Simulation summary

rhombohedral LiLuO2 in R-3m
functional: DFT (r2SCAN)
r2SCAN electronic dielectric constant: 3.69

orthorhombic aluminum phosphate (AlPO4) in Imma
functional: DFT (r2SCAN)
r2SCAN electronic dielectric constant: 2.98
experiment: AlPO4 (P3221): electronic permittivity 2.32 (in the basal plane, optical value quoted from Weber's handbook)

BaAs2O6 in Fd-3m
functional: DFT (r2SCAN)
r2SCAN electronic dielectric constant: 3.94

triclinic ordered Sc1.5In1.5NOF10 in P-1
functional: DFT (r2SCAN)
r2SCAN electronic dielectric constant: 2.42

monoclinic Nb2WO5I6 in C2
functional: DFT (r2SCAN)
r2SCAN electronic dielectric constant: 7.03

ZnAl2Se4 in C2/m
functional: DFT (r2SCAN)
r2SCAN electronic dielectric constant: 7.96

Hg2GeTe4 in I-4
functional: DFT (r2SCAN)
r2SCAN electronic dielectric constant: 13.22

monoclinic LuZrO3F in P21
functional: DFT (r2SCAN)
r2SCAN electronic dielectric constant: 4.03

TiP2S6 in Fdd2
functional: DFT (r2SCAN)
r2SCAN electronic dielectric constant: 5.53

triclinic ZnGe2(NH3)2(CH3)2SeS3 in P1
functional: DFT (r2SCAN)
r2SCAN electronic dielectric constant: 2.57

orthorhombic Mg3MoN4 in Pmn21
functional: DFT (r2SCAN)
r2SCAN electronic dielectric constant: 4.88

cubic Ba2GaSbO6 in Fm-3m
functional: DFT (r2SCAN)
r2SCAN electronic dielectric constant: 4.55

CaC2-III in C2/m
functional: DFT (r2SCAN)
r2SCAN electronic dielectric constant: 3.67

orthorhombic Rb3Na2SiP3 in Cmce
functional: DFT (r2SCAN)
r2SCAN electronic dielectric constant: 5.37

triclinic Cs10Rb2TiPb5Sn3S4 in P1
functional: DFT (r2SCAN)
r2SCAN electronic dielectric constant: 5.83

hexagonal CaGa2P2 in P63/mmc
functional: DFT (r2SCAN)
r2SCAN electronic dielectric constant: 10.39